Calculated properties

formula  symmetry  case  experimental value  theory  remark  result
PbCaTi2O6  I-42m  -  -  r²SCAN  -  formation energy -2.96 eV/atom
Ba3Mg2Bi3  P-4m2  at 1.5 GPa  -  PBE+D3  doubtful: the average over energy may be far from the value at the Fermi level itself, and can even change the other way  density of states within about 0.2 eV of the Fermi level 0.371 states/eV per atom
TiWO5  Pm  -  -  r²SCAN  -  hole mass (harmonic mean over directions) 1.946 m_e
La3Ta2N3O4  I-4m2  -  -  vdW-DF-cx  -  density of states within about 0.4 eV of the Fermi level 0.259 states/eV per atom
TaTiW2  Pmmm  -  -  WC  -  formation energy -0.02 eV/atom
ordered NiP0.5As0.5  P-6m2  +1% biaxial strain in the (0001) plane  -  BLYP  -  volume 14.7 Å³/atom
MoCSi  I4mm  +1.6% biaxial strain in the (001) plane  -  PET-OMat-S (machine-learned potential)  without LO-TO splitting  highest zone-center phonon frequency 468 cm-1
MoSnS3Se  P3m1  -  -  LDA  doubtful  density of states within about 0.2 eV of the Fermi level 0.186 states/eV per atom
CoCu  R-3m  -  -  PBE  -  density of states within about 0.4 eV of the Fermi level 0.955 states/eV per atom; spin polarisation near the Fermi level -64.23 %; largest spin moment on one atom 1.596 μB
HfMoCN  R3m  -  -  BLYP  -  volume 11.6 Å³/atom
LiCu3V2F12  Cmmm  -  -  PBE+U  -  net magnetic moment 0.11 μB/atom
ReBiO4  Cmcm  -3% uniaxial strain along [001]  ReBiO4 (Cmcm): a = 3.839, b = 14.914, c = 5.534 Å (diffraction, on the paper's own axes)  LDA  -  lattice constant a 3.854 Å; lattice constant b 15.11 Å; lattice constant c 5.303 Å; density 9.880 g/cm³; mean distance to the nearest neighbour 1.985 Å; shortest distance from Re to its first shell of neighbours 1.854 Å